Lu3ZrS4 (Pm-3m) | PBE | atomic volume: 19.1 Å³ per atom
NiAs-type MoN | PBE | atomic volume: 10.0 Å³ per atom; vs expt.: MoN (P63mc): volume = 10.01 Å³/atom (diffraction)
Mg2MnV2O8 (C2/c) | PBE+U | atomic volume: 10.8 Å³ per atom
SiGe2N4 (I-42d), -0.5% biaxial strain in the (001) plane | WC | atomic volume: 10.8 Å³ per atom
Bi2TiAlO6 (Fm-3m), at 9 GPa | PET-OMat-S (machine-learned potential) | atomic volume: 11.2 Å³ per atom
W2MoSi6 (Fmmm), -0.75% uniaxial strain along [001] | PBEsol | atomic volume: 13.3 Å³ per atom
RuNbO4 (I-4m2) | SevenNet-l3i5 (machine-learned potential) | atomic volume: 12.8 Å³ per atom
BaO (P4/nmm) | rev-vdW-DF2 (remark: doubtful) | atomic volume: 20.7 Å³ per atom